Calculated properties

formula, symmetry, theory, average volume per atom [Å³ per atom], measured
Al3GaIn4Te8I4Br4, "P3m1, No. 156", r²SCAN+rVV10, 36, -
nickel(III) oxide (Ni2O3), "P2/m, No. 10", r²SCAN+U, 10, -
beryllium selenate (BeSeO4), "P3_121, No. 152", r²SCAN+rVV10, 11, -
Li3TlF6, R3, r²SCAN+rVV10, 11, -
NbTaLa2O2N4, "P1, No. 1", r2SCAN meta-GGA, 13, -
Ga2InRu, "P4_2nm, No. 102", r²SCAN+rVV10, 19, -
ditellurium pentoxide (Te2O5), "P2_1/c, No. 14", HSE06 hybrid DFT, 15, Te2O5 (P21): volume 13.85 Å³/atom (diffraction)
CuLiS, "F-43m, No. 216", r2SCAN meta-GGA, 14, -